As4Ca2MnPd3 (space group P-4m2) by r2SCAN+rVV10 => electronic density of states near the Fermi level (within about 0.4 eV) 0.350 states/eV per atom, spin polarisation of the electronic states near the Fermi level 2.00 %, largest on-site spin moment 4.052 μB
B2NP (space group Pmc2_1), (110) face, 10.0 Å film by HSE06 hybrid DFT => theoretical minimum direct energy gap 2.153 eV
YSc4N5 (space group C2/m), (100) surface, 9.3 Å film by r2SCAN meta-GGA => surface energy σ 3.1 J/m²
V5Cu (space group Cmmm), (010) surface, 12.0 Å film by r2SCAN meta-GGA => surface energy σ 3.1 J/m²
PdPtSi4 (space group R-3m), (11-20) face, 4.1 Å film by DFT-LDA => electronic density of states near the Fermi level (within about 0.2 eV) 0.365 states/eV per atom
MnNa2Se4Sn (space group I-4) by DFT (PBEsol) => largest on-site spin moment 4.112 μB
InLa3Mg2 (space group P4/mmm), (110) face, 8.3 Å film by r2SCAN meta-GGA => average nearest-neighbor distance 3.351 Å, film thickness measured between the outermost atomic centers 5.588 Å, shortest nearest-neighbor distance 3.295 Å
Ag3Hf3Hg2MgTi3 (space group Cmm2) by HSE06 hybrid DFT => theoretical electronic band gap 0.0 eV
PtS2Se8Sn4 (space group P3m1), neutral vacant Se site (site 7 of 8), 45-atom cell by GAM => net spin magnetization integrated over the cell 0.000 μB, largest on-site spin moment 0.000 μB
CoInNiSb (space group P2_1), (100) face, 14.6 Å film by DFT (PBEsol) => surface energy σ 0.8 J/m²
AgBO2 (space group I-42d) by DFT (PBEsol) => electron effective mass m* 0.48 m_0
ErGe2Mn2 (space group I4/mmm) by HSE06 hybrid DFT => electronic density of states near the Fermi level (within about 0.2 eV) 0.862 states/eV per atom, spin polarisation of the electronic states near the Fermi level -70.08 %, largest on-site spin moment 3.694 μB; vs lab value: ordered moment 7.7 μB (for Er, 4.2 K, neutron powder diffraction)
BaPdSr3 (space group Pm-3m) by PET-OMat-S (machine-learned potential) => compression modulus 19 GPa
Al2Ca3Ge4 (space group C2/m), (110) face, 15.4 Å film by HSE06 hybrid DFT => work function Φ 3.3 eV
ordered Hg0.75Zn0.25Te (space group I-42m), (100) face, 16.0 Å film by GAM => electron affinity χ 4.2 eV
Fe6Nb7 mu phase by r2SCAN meta-GGA => electronic density of states near the Fermi level (within about 0.4 eV) 0.900 states/eV per atom, spin polarisation of the electronic states near the Fermi level 3.76 %, largest on-site spin moment 2.485 μB
CdZn7S6Te2 (space group P3m1), neutral S vacancy (site 3 of 6), 48-atom cell by vdW-DF2 => theoretical max. energy gap near EF 0.238 eV, theoretical E_gap (HOMO-LUMO) 0.238 eV
Bi3S2Sb3Te7 (space group P1), two-dimensional crystal, 2 layers by rVV10 (remark: doubtful: two programs disagree under rVV10) => hole effective mass (harmonic mean over directions) 0.527 m_0
CaCd2Cu9 (space group P4/mbm), (100) face, 8.3 Å film by DFT-LDA => electronic density of states near the Fermi level (within about 0.2 eV) 0.341 states/eV per atom
Al3Ca3Ge2Pd (space group P31m), As at the Ge position, 1 in 6 by r2SCAN meta-GGA => length of lattice vector a 6.967 Å, length of lattice vector c 4.360 Å, mean dopant–neighbour distance over the 9 closest atoms 2.940 Å, change in cell volume per atom -0.121 %
montroydite (HgO) (space group Pnma) by HSE06+D3(BJ) => theoretical max. energy gap near EF 2.610 eV, theoretical E_gap (HOMO-LUMO) 2.610 eV; vs lab value: band gap 2.19 eV (photoconductivity)
HgMg2Se2Te (space group P3m1) by HSE06 hybrid DFT => theoretical electronic band gap 1.2 eV
B4Fe4PdPt (space group P4/m) by DFT (PBEsol) => compression modulus 257 GPa
B2MgN6Zn5 (space group I4/mmm) by HSE06 hybrid DFT (remark: doubtful: it includes the strain energy of another functional's geometry) => mixing energy relative to Mg3BN3 and Zn3BN3 in the P4/mmm structure -14.48 meV per atom
Ag2SiTe3 (space group Cmc2_1), (010) face, 7.6 Å film by WC (remark: doubtful: it includes the strain energy of another functional's geometry) => surface energy σ 0.2 J/m²
CGe5Sn2 (space group Cmm2) by r2SCAN meta-GGA => electronic density of states near the Fermi level (within about 0.4 eV) 0.137 states/eV per atom
NiPt8 (space group I4/mmm), (100) face, 4.1 Å film by PBEsol+SOC (remark: doubtful) => electronic density of states near the Fermi level (within about 0.2 eV) 1.983 states/eV per atom, largest on-site spin moment 0.501 μB, maximum magnitude of the site-projected orbital moment 0.039 μB
high-temperature Ge3Ru2, Fe at the Ge position (5-fold site), 1 in 24 by PET-OMat-S (machine-learned potential) => substitution energy E_sub 1.9 eV
CuLa2Pt4Si3 (space group C222), Ge at the Si position (5-fold site), 1 in 9 by DFT (PBEsol) => substitution energy E_sub 0.5 eV
YIr2B2 (space group Fddd), (010) surface, 6.9 Å film by r2SCAN meta-GGA => average nearest-neighbor distance 2.201 Å, film thickness measured between the outermost atomic centers 5.641 Å, shortest nearest-neighbor distance 1.963 Å
Co5Ga3 (space group Cmmm), Cd at the Ga position (8-fold site), 1 in 12 by r2SCAN meta-GGA => electronic density of states near the Fermi level (within about 0.4 eV) 0.566 states/eV per atom, spin polarisation of the electronic states near the Fermi level -31.61 %, net spin magnetization integrated over the cell 24.7 μB, largest on-site spin moment 2.187 μB
half-Heusler MgNiSb, Cd at the Mg position, 1 in 8 by r2SCAN meta-GGA => length of lattice vector a 6.049 Å, mean dopant–neighbour distance over the 4 closest atoms 2.631 Å, change in cell volume per atom 0.772 %